DFT results

r2SCAN gives SrNb2O6 in P63/mcm, no. 193 a m_e* of 4.00 m_e.

r²SCAN+rVV10 gives C8H9BrN2O4 in P-1, no. 2 an E_f of -0.26 eV atom⁻¹.

HSE06 predicts that Ag2FeSnS4 in I-42m, no. 121 has a calculated energy band gap of 1.71 eV.

r2SCAN predicts that Pd8In2Se in P4/mmm has a ρλ along the worst axis of 39.7 ×10⁻¹⁶ Ω m².

r²SCAN shifted to the HSE06 gap predicts that SrMgGe2O6 in C2/c, no. 15 has a photon energy at which the direct absorption coefficient reaches 1 μm⁻¹ of 5.24 eV, a calculated optical absorption onset relative to E_g of 0.22 eV, a photon energy at which the direct absorption coefficient reaches 10 μm⁻¹ of 6.04 eV, a coefficient of direct absorption for 589 nm light of 0.00 per μm and a maximum theoretical PV efficiency for a 0.5-micrometer-thick absorber (direct absorption only) of 0.0 %.

r2SCAN predicts that bixbyite-type Tm2S3 has a m_e* of 0.59 m_e.

r²SCAN+rVV10 gives BaCuBr5 in C2/c an E_f of -1.21 eV atom⁻¹.

r2SCAN gives Pd12Ag3Ge in P4/mmm, no. 123 a main component V_zz of the EFG tensor at Ge of -2.65 ×10²¹ V/m², an EFG asymmetry parameter η at the Ge site of 0.00, a Ge NQCC (absolute value) of 12.5 MHz and a maximum germanium nuclear quadrupole resonance (NQR) frequency of 2.09 MHz.

r2SCAN predicts that Ag7NbS6 in P1, no. 1 has a Bader volume averaged over Ag sites of 19.6 Å^3, a Bader volume averaged over Nb sites of 13.2 Å^3 and a Bader volume averaged over S sites of 24.4 Å^3.

r²SCAN+U gives CsMnP4O12 in P21 a volume per atom of 14.4 A^3/atom. When CsMnP4O12 (P21) is measured, the volume is 14.21 Å³/atom (diffraction).

r²SCAN+rVV10 gives CuC3H6S3I in P-1, no. 2 a stiffness coefficient c45 of 2.4 GPa, a stiffness coefficient c46 of 0.8 GPa and a stiffness coefficient c56 of -2.2 GPa.

r²SCAN+rVV10 predicts that CsGaAsH in P3m1, no. 156 has a m_e* of 0.11 m_e.